Calculated properties

With PET-MAD-S 1.6+D3(BJ) (machine-learned potential), we obtain for Ba1 Mg1 O8 S2 [#148] (remark: without LO-TO splitting) a highest zone-center phonon of 1160 cm-1.
With rigid-ion Morse (force field), we obtain for Ge1 Mg2 O4 [#74] (+2% axial strain along [001] at fixed cross-section) (remark: without LO-TO splitting) a highest zone-center phonon of 872 cm-1. In the lab, unstrained Ge1 Mg2 O4 (Fd-3m) shows a highest zone-centre phonon of 777 cm⁻¹ (powder, Raman).
Calculations on L12 TaCo3 (+2.4% biaxial strain in (111), no Poisson relaxation) with EAM (force field) (remark: without LO-TO splitting) yield a highest zone-center phonon of 261 cm-1.
Calculations on CuPt-ordered InAlP2 [#160] ((0001) plane strained biaxially by -3%) with GFN1-xTB (tight binding) (remark: without LO-TO splitting) yield a highest zone-center phonon of 397 cm-1.
Calculations on ScAlO3 [P21/m] with MACE-MPA-0 (machine-learned potential) (remark: without LO-TO splitting) yield a highest zone-center phonon of 743 cm-1.
Calculations on N1 Ti1 V1 [#123] with PET-OMat-S (machine-learned potential) (remark: without LO-TO splitting) yield a highest zone-center phonon of 603 cm-1.
With DFT (PBEsol), we obtain for scheelite-type ScVO4 [I41/a] (remark: without LO-TO splitting) a highest zone-center phonon of 822 cm-1. When it is measured, the highest zone-centre phonon is 826.1 cm⁻¹ (powder, Raman).
With DFT (PBEsol), we obtain for CaSiN2 [I-42d] (remark: without LO-TO splitting) a highest zone-center phonon of 896 cm-1.